Computed values

Formula, Space group, System, Method, Remark, Mean atomic volume [Å³ per atom], experiment
Sc2AlN3, P-3m1, -, r²SCAN, -, 10, -
cubic strontium titanium tin oxide Sr2TiSnO6, "Fm-3m, No. 225", at 4.5 GPa, rigid-ion Morse (force field), -, 12, -
β-TaNO, -, -0.75% uniaxial strain along [100], PET-MAD-S 1.6 (machine-learned potential), -, 11, unstrained TaNO (P21/c): volume 10.66 Å³/atom (diffraction)
monoclinic HfSSe, "C2/m, No. 12", -, rev-vdW-DF2, -, 23, -
monoclinic tantalum niobium vanadium carbide TaNb2VC2, "Cm, No. 8", +3.6% uniaxial strain along [100], r²SCAN, -, 13, -
orthorhombic silver copper oxide AgCuO4, "Imma, No. 74", +2% uniaxial strain along [010], PBE, -, 14, -
orthorhombic AlB3N2P2, "Pmm2, No. 25", -, rev-vdW-DF2, -, 13, -
hexagonal W-Mo-Co compound WMoCo6, "P-6m2, No. 187", -, r²SCAN, doubtful, 11, -